Calculated properties

epsilon-FeSi / r2SCAN+rVV10 / lattice constant a 4.435 Å [measured: a = 4.49 Å (cubic)]
Li2O [Fm-3m] / DFT-r2SCAN / lattice constant a 4.584 Å [measured: a = 4.61 Å (300 K, neutron diffraction)]
Rb5Li6B11O22 [C2] / revPBE / lattice constant a 12.012 Å / lattice constant b 7.243 Å / lattice constant c 14.318 Å / cell angle β 108.34 degrees
antifluorite Li2Te [Fm-3m] / HSE06+D3 / lattice constant a 6.287 Å [measured: a = 6.5 Å (fluorite, X-ray diffraction)]
orthorhombic NiLiPO$_{4}$ [No. 62] / BEEF-vdW / lattice constant a 10.169 Å / lattice constant b 5.943 Å / lattice constant c 4.728 Å [measured: a = 10.032, b = 5.854, c = 4.677 Å (diffraction, on the paper's own axes)]
pyrochlore Re$_{2}$Cd$_{2}$O$_{7}$ / r2SCANh / lattice constant a 10.196 Å [measured: a = 10.223 Å (α-pyrochlore)]
full-Heusler VRu$_{2}$Si / revTPSS / lattice constant a 5.879 Å
α-LaC$_{2}$ / DFT-PBEsol / lattice constant a 3.891 Å / lattice constant c 6.530 Å [measured: a = 3.94, c = 6.572 Å (body-centred tetragonal)]
wurtzite ZnS [P63mc] / DFT-PBEsol / lattice constant a 3.782 Å / lattice constant c 6.206 Å [measured: a = 3.811, c = 6.234 Å (wurtzite, 300 K)]
orthorhombic HgBa$_{2}$S$_{5}$ [No. 62] / DFT-r2SCAN / lattice constant a 12.241 Å / lattice constant b 8.725 Å / lattice constant c 8.423 Å [measured: a = 12.19, b = 8.677, c = 8.371 Å (293 K, diffraction, on the paper's own axes)]
tetragonal Hg$_{2}$Pt [No. 123] / DFT-PBE / lattice constant a 4.831 Å / lattice constant c 2.972 Å [measured: a = 4.675, c = 2.918 Å (Hg2Pt type, tetragonal)]
tetragonal TiLi$_{2}$GeO$_{5}$ [No. 129] / RPBE / lattice constant a 6.696 Å / lattice constant c 4.661 Å [measured: a = 6.611, c = 4.437 Å (X-ray powder diffraction)]
orthorhombic ZrSrO$_{3}$ [No. 62] / revTPSS / lattice constant a 5.850 Å / lattice constant b 8.223 Å / lattice constant c 5.804 Å [measured: a = 4.101 Å (perovskite, on the paper's own axes)]
body-centered cubic K / r2SCAN+D3 / lattice constant a 5.292 Å [measured: a = 5.32 Å (bcc, 293 K)]
delta-TaN [No. 225] / DFT-HSE06 / lattice constant a 4.381 Å [measured: a = 4.385 Å (NaCl type, prepared at high pressure)]
X2-Y2SiO5 [C2/c] / DFT-PBEsol / lattice constant a 14.406 Å / lattice constant b 6.708 Å / lattice constant c 10.363 Å / cell angle β 122.22 degrees [measured: a = 14.406, b = 6.728, c = 10.421 Å (diffraction, on the paper's own axes)]